Na2PbP2O7 (P-1): calculated and measured properties

Volume
- expt.: 13.46 Å³/atom (diffraction)
- calculated, HSE06+D3: 12.76 Å³/atom
- calculated, DFT-r2SCAN: 13.18 Å³/atom